We ran DFT-PBEsol on Co1 Cu1 in R-3m and found that its atomic volume is 10.9 Å3/atom.

When IrRhNiAl3 in P4mm is calculated with DFT-PBEsol, the atomic volume is 12.8 Å3/atom.

When InGa3P4 in P3m1 is calculated with GFN1-xTB (tight binding), the atomic volume is 23.2 Å3/atom.

When Ba2Zr6BCl17 in I4/m (+1.2% biaxial strain in the (110) plane) is calculated with PET-MAD-S 1.6 (machine-learned potential), the atomic volume is 26.5 Å3/atom. As measured, unstrained Ba2Zr6BCl17 (I4/m) has a volume of 25.01 Å³/atom (diffraction).

When Hf5 Ta1 in P-62m is calculated with SevenNet-0 (machine-learned potential) (remark: doubtful: it relaxed to a cell whose proportions differ from the given one's by over 8%), the atomic volume is 21.7 Å3/atom.

We ran optB88-vdW on Li2IrGa in F-43m and found that its atomic volume is 13.6 Å3/atom. Measurements on Li2IrGa (Fm-3m) find a volume of 13.77 Å³/atom (diffraction).

When Cl2 Li5 P1 S4 in Amm2 (-0.75% uniaxial strain along [010]) is calculated with PET-MAD-S 1.6+D3(BJ) (machine-learned potential), the atomic volume is 17.9 Å3/atom.

We ran PET-OMat-S (machine-learned potential) on Fe2 Mn1 Ni9 in P4/mmm (+0.8% biaxial strain in the (001) plane) and found that its atomic volume is 11.2 Å3/atom.

We ran LAK on β-cobalt aluminide and found that its atomic volume is 11.6 Å3/atom.

We ran DFT-r2SCAN on C15 ZrFe2 in Fd-3m and found that its atomic volume is 14.9 Å3/atom. When it is measured, the volume is 14.83 Å³/atom (diffraction).

We ran MACE-MPA-0 (machine-learned potential) on ordered InP0.6As0.4 in I-4m2 (-0.5% uniaxial strain along [100]) and found that its atomic volume is 27.7 Å3/atom.

When Mo1 Si6 W2 in C222 (+2.4% biaxial strain in the (001) plane) is calculated with PET-MAD-S 1.6 (machine-learned potential), the atomic volume is 13.7 Å3/atom.

We ran DFT-r2SCAN on Al1 Sb2 Tl1 in P-4m2 and found that its atomic volume is 33.1 Å3/atom.

When rhombohedral Ba2BiTaO6 (-1.5% biaxial strain in the (10-10) plane) is calculated with DFT-PBEsol, the atomic volume is 15.4 Å3/atom.

When Ba2ZrPbO6 in P4/mmm (-2% uniaxial strain along [110]) is calculated with PET-OMat-S+D3(BJ) (machine-learned potential), the atomic volume is 15.3 Å3/atom.

When altaite (lead telluride) (at 2 GPa) is calculated with GFN1-xTB (tight binding), the atomic volume is 29.6 Å3/atom. In the lab, PbTe (Fm-3m) at ambient pressure shows a volume of 33.60 Å³/atom (diffraction).

We ran DFT-PBEsol on Hf2MoCN2 in P3m1 and found that its atomic volume is 11.1 Å3/atom.

When In1 O6 Sn2 Ta1 in P4/mmm is calculated with DFT-PBE, the atomic volume is 14.1 Å3/atom.

We ran PET-MAD-S 1.6 (machine-learned potential) on N5 Sc3 Y2 in C2/m (-0.75% biaxial strain in the (001) plane) and found that its atomic volume is 12.5 Å3/atom.

When SiGe in P-3m1 is calculated with DFT-PBEsol, the atomic volume is 21.4 Å3/atom.

When Hf2 N1 S1 in P4/mmm is calculated with DFT-PBEsol, the atomic volume is 14.0 Å3/atom.

When CsCl-type MgAg (+3% uniaxial strain along [110]) is calculated with DFT-PBE, the atomic volume is 18.8 Å3/atom. When unstrained MgAg (Pm-3m) is measured, the volume is 16.85 Å³/atom (diffraction).

When aluminum antimonide (AlSb) is calculated with DFT-r2SCAN, the atomic volume is 29.6 Å3/atom. Measurements on it find a volume of 28.86 Å³/atom (diffraction).

We ran PBE+D3(BJ) on W3HfS8 in P-6m2 and found that its atomic volume is 18.3 Å3/atom.